At the PBE+U level, trigonal Ni2In3V3O14 (space group P31m, trigonal) shows an enthalpy of formation of -1.6 eV atom⁻¹. According to MACE-MPA-0 (machine-learned potential), Zn7S4Se3 (space group R3m) (-0.8% biaxial strain in the (0001) plane) has a strain energy E_s of 1.158 meV per atom and a direction-averaged in-plane stress σ_ip (positive for tension) of -1.085 GPa. At the PBE level, cubic perovskite strontium zirconate (at 7.5 GPa) shows an atomic volume of 14 Å^3/atom. In experiments on SrZrO3 (Pnma) at ambient pressure, the volume is 13.79 Å³/atom (diffraction). At the PBE+D3(BJ) level, CaI2 (space group P63mc) (on the lattice of CdI2) shows a static k value of 6. According to PBE, Cu2SeTe (space group P-6m2) (+1.6% uniaxial strain along [0001]) has a near-Fermi-level density of states (DOS, window half-width ≈ 0.2 eV) of 0.592 states/eV per atom and a mean Fermi velocity ⟨v_F⟩ of 6.261 10⁵ m/s. At the optB88-vdW level, rhombohedral zinc chloride (space group R-3m, rhombohedral) shows a shear modulus (VRH average) of 14.51 GPa, a Hill-averaged Young's modulus of 37.83 GPa, an elastic stiffness constant C11 of 84.57 GPa, an elastic stiffness constant C12 of 31.06 GPa and an elastic stiffness constant C13 of 13.36 GPa. According to MACE-MPA-0 (machine-learned potential), orthorhombic TiNbSi4 (space group Amm2, orthorhombic) (remark: without LO-TO splitting) has a highest optical phonon frequency at Γ of 381 cm^-1. According to LDA, trigonal titanium disulfide (space group P-3m1, trigonal) (+3% biaxial strain in the (0001) plane) (remark: without LO-TO splitting) has a highest optical phonon frequency at Γ of 359 cm^-1. At the PBE level, rhombohedral Ga7Sb2As5 (space group R3m, rhombohedral) shows a calculated E_g of 0.0 eV. According to PET-OMat-S (machine-learned potential), cubic TiZn (space group Pm-3m, cubic) (on the lattice of MnZn) has a shear modulus (VRH average) of 66.42 GPa, a Hill-averaged Young's modulus of 179.1 GPa, an elastic stiffness constant C11 of 226.4 GPa, an elastic stiffness constant C12 of 182.2 GPa, an elastic stiffness constant C44 of 133.0 GPa and a ν_H of 0.348. At the rev-vdW-DF2 level, TaWS2Se2 (space group P3m1) shows a near-Fermi-level density of states (DOS, window half-width ≈ 0.2 eV) of 0.434 states/eV per atom. At the PBEsol level, Be2YNbSi2 (space group P-3m1) (-1% biaxial strain in the (0001) plane) shows a lattice parameter a of 3.686 Å, a c of 7.367 Å, a calculated density of 4.905 g/cm3, an average nearest-neighbor distance ⟨d_NN⟩ of 2.347 Å, a d_min(Y–first shell) of 2.900 Å and a longest Y–neighbour distance in the first coordination sphere of 2.985 Å.